First-principles data

intermetallic CaZn10In(110) slab [I41/amd]
functional: r²SCAN
work function Φ: 3.96 eV

niobium vanadium oxide (Nb7V2O10) [P4/mmm]
functional: Meep, on r2SCAN+U
365 nm extinction ratio as a wire-grid polarizer: 21.6 dB
transmittance of the wire-grid polariser at a wavelength of 365 nm: 65 %

LaInSn3Se5 [R3m], (10-17) surface
functional: r²SCAN
remark: perhaps lowered by a distortion
surface energy γ: 0.26 J/m^2

SnInSbO6 [P42nm]
functional: r²SCAN
rigidity modulus: 92 GPa
Young modulus: 240 GPa

Ta3Sb [Pm-3n], (221) surface
functional: GGA-PBEsol
work function Φ: 3.95 eV

potassium cobalt oxide (KCoO2) [I-42d]
functional: r2SCAN+U+rVV10
formation energy: -1.40 eV atom⁻¹

magnesium gallium titanium nitride (MgGaTiN3) [Cc]
functional: r2SCAN, for one domain at 0 K
absolute c-axis piezoelectric strain coefficient d33: 12.5 pC/N

tin selenide (SnSe) [P63mc]
functional: HSE
calculated minimum direct band gap: 2.60 eV
crystal density: 4.11 g/cm³
signed distance to the hull of all other phases (positive above): 94 meV per atom
expt.: SnSe (Pnma): density = 6.179 g/cm³ (273 K); SnSe (orthorhombic layered, Pnma): smallest direct gap = 1.06 eV (single crystal, 300 K, spectroscopic ellipsometry)

β-Ga2O3 [C2/m], temperature: 300
functional: GGA-PBEsol
maximum directional κ_lat at T = 300 K from the phonon BTE with PBEsol force constants: 21.22 W/m-K
average lattice thermal conductivity of the isotopically pure crystal at 300 K (BTE, PBEsol): 16.54 W/m-K
PBEsol-BTE ratio of four-phonon to total scattering for heat-transporting modes at T = 300 K: 5.0 %
phonon mean free path at 50% cumulative lattice thermal conductivity at 300 K (BTE, PBEsol): 66.9 nm
a-axis lattice thermal conductivity at 300 K (BTE, PBEsol): 12.08 W/m-K
b-axis lattice thermal conductivity κ_lat at 300 K (PBEsol, phonon BTE): 21.22 W/m-K
expt.: thermal conductivity = 21 W/(m K) (β)

copper tungsten oxide (Cu3WO6) [Pa-3], temperature: 300
functional: Boltzmann equation in r2SCAN+U
remark: without scattering by spins
average lattice thermal conductivity at 300 K from the Boltzmann transport equation with r2SCAN+U: 1.56 W/m-K
r2SCAN+U BTE phonon thermal conductivity κph in the direction of poorest heat conduction at 300 K: 1.56 W/m-K
ratio of maximum to minimum directional lattice thermal conductivity at 300 K from the Boltzmann transport equation with r2SCAN+U: 1.00

Mg3NiO4 [Pm-3m], temperature: 300
functional: r2SCAN+U
remark: without scattering by spins
maximum directional κL at 300 K from the r2SCAN+U phonon Boltzmann transport equation: 39.13 W/m-K
average κL at 300 K without isotope scattering (r2SCAN+U, phonon BTE): 41.34 W/m-K
BTE-calculated LTC along the a axis at 300 K using r2SCAN+U: 39.13 W/m-K
r2SCAN+U phonon thermal conductivity in the b direction at 300 K from the Boltzmann transport equation: 39.13 W/m-K
κph ∥ c (300 K, BTE, r2SCAN with Hubbard U): 39.13 W/m-K

Ba9Mn7O21 [R-3c]
functional: r²SCAN
rigidity modulus: 53 GPa
Young modulus: 137 GPa

magnesium tungsten molybdenum nitride (Mg3W2Mo3N10) [P63/mmc]
functional: r²SCAN
thermal-conductivity-weighted median phonon mean free path at 300 K from r2SCAN BTE calculations: 107.2 nm
lattice contribution to the thermal conductivity at 300 K (directional average, single isotope per element, r2SCAN + BTE): 85.39 W/m-K
four-phonon scattering fraction for heat-carrying modes at 300 K from the Boltzmann transport equation with r2SCAN: 2.0 %
r2SCAN isotope effect P = (κ_pure − κ_nat)/κ_nat on the lattice thermal conductivity at 300 K: 23.7 %

aluminum antimonide (AlSb)
functional: HSEsol
total magnetic moment per atom: 0.00 μB/atom

TcP [F-43m]
functional: HSE06+D3
ion-clamped dielectric constant: 46.94
minimum optical phonon frequency at q = 0: 433 1/cm
highest zone-centre phonon wavenumber with the longitudinal-optical (LO) correction: 529 1/cm

titanium tungsten carbide (TiWC2) [P63/mmc], (20-21) surface plane
functional: r²SCAN
surface energy γ: 2.97 J/m^2

lanthanum bismuth telluride (La2BiTe3) [P-4m2], (111) surface plane
functional: r2SCAN+rVV10
work function Φ: 4.08 eV

CdCe2N2Se2(001) slab [P42/nmc]
functional: r²SCAN
surface energy γ: 0.81 J/m^2

Ca4Pd3Ag [Im-3m]
functional: r²SCAN
crystal density: 5.47 g/cm³
signed distance to the hull of all other phases (positive above): 29 meV per atom
cohesive energy of the solid: 3.51 eV atom⁻¹
density of states at the Fermi energy: 0.31 per eV per atom

Y2W3O12 [P21/c]
functional: HSE
calculated minimum direct band gap: 5.24 eV
calculated fundamental gap including spin–orbit effects: 5.20 eV

Ag2ZnI4 [I-4]
functional: r2SCAN+rVV10
calculated E_gap: 2.49 eV

MnTiGeO5 [Pnma]
functional: HSE06, on the structure from r2SCAN+U, of the electrons alone, at long wavelengths
index of refraction: 1.958
birefringence δ: 0.099

copper zinc vanadium oxide (CuZnVO4) [Imma]
functional: r2SCAN+U
cell volume per atom: 10.5 Å^3/atom

copper titanium selenide (Cu4TiSe4) [P-43m], temperature: 300
functional: GGA-PBEsol
κL along the c axis at 300 K from the phonon BTE with PBEsol: 4.00 W/m-K

KPtSi2P [I4mm]
functional: GGA-PBEsol
formation energy: -0.41 eV atom⁻¹

bismuth tin telluride (Bi2Sn2Te3) [R-3m]
functional: rev-vdW-DF2
calculated E_gap: 0.00 eV

intermetallic PdCu3Be4 [I4/mmm]
functional: r²SCAN
width of the hyperbolic energy window: 0.00 eV
chroma √(a*² + b*²): 16
color coordinate L*: 96
a* value: -3
b*: 15
minimum ħω_p over polarizations: 8.44 eV

scandium copper nitride (Sc2CuN) [P4/nmm]
functional: GGA-PBEsol
line resistivity at 8 nm linewidth and 300 K (square cross-section): 24.6 uOhm cm

RbMo2O4 [P1], temperature: 900, bands: hse06, carriers: electrons, doping: 19
functional: phonons at Γ and the response to a field (r2SCAN)
ε_static as supplied to AMSET: 31.2
effective polar optical phonon energy ħω_po: 31 meV

lanthanum ruthenium boride (La3Ru8B6) [Fmmm]
functional: r2SCAN, with independent particles
extinction coefficient k of the film at 365 nm: 2.60
365 nm refractive index (RI) of the film: 3.00

Cs2Cr2Te3 [P-1]
functional: HSE
calculated E_gap: 1.55 eV

β-GaS [P63/mmc]
functional: AMSET (on r2SCAN's bands)
electron mobility in the photodiode: 90.9 cm²/(V s)
μp in the photodiode: 67.4 cm²/(V s)